At the LAK level, AlFeMnMo in P4mm (ε_biax = +3.6% in the (100) plane) shows a density of states within about 0.2 eV of the Fermi energy of 0.317 states/eV per atom, an average Fermi velocity of 2.935 10⁵ m/s, a strain energy Es of 43.14 meV per atom and a direction-averaged in-plane stress σip (positive for tension) of 13.99 GPa.
According to rMS-RPBEl, Zr3NiCu2Al3 in P-62m has a density of states within about 0.2 eV of the Fermi energy of 0.520 states/eV per atom.
According to r2SCAN+SOC, LiAuCa in Imm2 has a density of states within about 0.2 eV of the Fermi energy of 0.446 states/eV per atom.
According to PBEsol, Ti₄CN₃ in P2/m has a density of states within about 0.2 eV of the Fermi energy of 0.345 states/eV per atom, a G_VRH of 160.9 GPa, a Hill Young's modulus EH of 406.1 GPa, a Poisson's ratio (Voigt–Reuss–Hill average) of 0.262, a longitudinal acoustic velocity (polycrystalline average) of 9.625 km/s and an isotropic aggregate VS of 5.467 km/s.
According to PBEsol+U, Ti₂Hf₂O in P4/mmm (-1% axial strain in the [110] direction) has a density of states within about 0.2 eV of the Fermi energy of 0.717 states/eV per atom, a strain energy Es of 1.252 meV per atom and a σ (uniaxial, tension positive) of -2.259 GPa.
At the PBEsol+SOC level, CoAuP in P4/nmm (constrained to the RhCoP lattice) shows a density of states within about 0.2 eV of the Fermi energy of 0.741 states/eV per atom.
According to r2SCAN, hexagonal CoNiP in P-62m has a density of states within about 0.2 eV of the Fermi energy of 0.565 states/eV per atom.
At the r2SCAN+SOC level, Cu₄PdY in R3m (constrained to the YPdAu₄ lattice) shows a density of states within about 0.2 eV of the Fermi energy of 0.503 states/eV per atom.
At the r2SCAN level, MnLaGe in P4/nmm (remark: doubtful: it relaxed to a cell whose proportions differ from the given one's by over 8%) shows a density of states within about 0.2 eV of the Fermi energy of 0.466 states/eV per atom, a spin polarization near the Fermi level of -55.61 % and a maximum local spin moment of 4.042 μB. In experiments on MnLaGe (P4/nmm), the ordered moment is 2.41 μB (for Mn, 280 K, neutron powder diffraction).
At the WC level, Cu₃Li in Pm3̄m shows a density of states within about 0.2 eV of the Fermi energy of 0.346 states/eV per atom.
At the rev-vdW-DF2 level, Hf₃Ti₂CN₄ in P6̄m2 shows a density of states within about 0.2 eV of the Fermi energy of 0.780 states/eV per atom.
According to r2SCAN, Sc₄CdC₂S in P6̄m2 (constrained to the MgSc₄C₂S lattice) has a density of states within about 0.2 eV of the Fermi energy of 0.486 states/eV per atom.
According to r2SCAN, Ag₃CuNi in Cm has a density of states within about 0.2 eV of the Fermi energy of 0.416 states/eV per atom.
At the LAK level, WMnAl in I4mm (on the lattice of CrMnAl) shows a density of states within about 0.2 eV of the Fermi energy of 0.392 states/eV per atom and an average Fermi velocity of 3.888 10⁵ m/s.
According to rVV10, W₂HfS₂Se₄ in P3m1 has a density of states within about 0.2 eV of the Fermi energy of 0.352 states/eV per atom, a G_VRH of 28.12 GPa, a Hill Young's modulus EH of 69.25 GPa, a single-crystal elastic constant C11 of 126.7 GPa, a single-crystal elastic constant C12 of 18.33 GPa and a single-crystal elastic constant C13 of 19.95 GPa.
According to r2SCAN, CaIr2Ge2 in I4/mmm has a density of states within about 0.2 eV of the Fermi energy of 0.255 states/eV per atom.